Calculated properties

formula	symmetry	method	result	observed
YSc2Ga6	P6/mmm, hexagonal	DFT-r2SCAN	ΔH_f -0.63 eV per atom	-
KNaFe2Br6	C2/c, monoclinic	r2SCAN+U+rVV10	Néel temperature T_N 11 K; mean-field ordering temperature 31 K; paramagnetic Curie–Weiss temperature -35 K; bandwidth of spin-wave excitations 4.1 meV; maximum spin-wave velocity 2.3 km s⁻¹; minimum magnon velocity v_min 0.70 km s⁻¹	-
W3Fe3N	Fd-3m	DFT-r2SCAN	V_zz at the W nucleus -11.3 ×10²¹ V/m²; EFG asymmetry parameter η at the W site 0.86; V_zz at the N nucleus -0.33 ×10²¹ V/m²; EFG asymmetry parameter η at the N site 0.00; magnitude of C_Q(N) 0.161 MHz; highest ν_NQR(N) 0.121 MHz	-
Sr6RhPt	P-31c	DFT-r2SCAN	K_0 21 GPa	-
CaBiO2(NO3)	Imm2, orthorhombic	DFT-HSE06	theoretical E_g^dir 3.81 eV; theoretical band-gap energy (incl. SOC) 3.44 eV; theoretical E_g^dir (with SOC) 3.66 eV	-
Ag2InGaTe4	I-42m	DFT-HSE06	theoretical E_g^dir 0.65 eV; theoretical band-gap energy (incl. SOC) 0.40 eV; theoretical E_g^dir (with SOC) 0.40 eV	AgGa0.5In0.5Te2 (alloy, I-42d): band gap 1.14 eV (film, optical absorption), band gap 1.16 eV (film, 295 K, optical absorption edge)
CsPb2NpCl8	P-1, triclinic	DFT-HSE06	theoretical E_g^dir 2.87 eV	-
Ba2Pd6GaGe	C2/m, monoclinic	DFT-r2SCAN	small-sphere absorption in water over the 400–700 nm range 17 μm²/μm³; small-sphere absorption in water over the 700–1350 nm range 6.6 μm²/μm³	-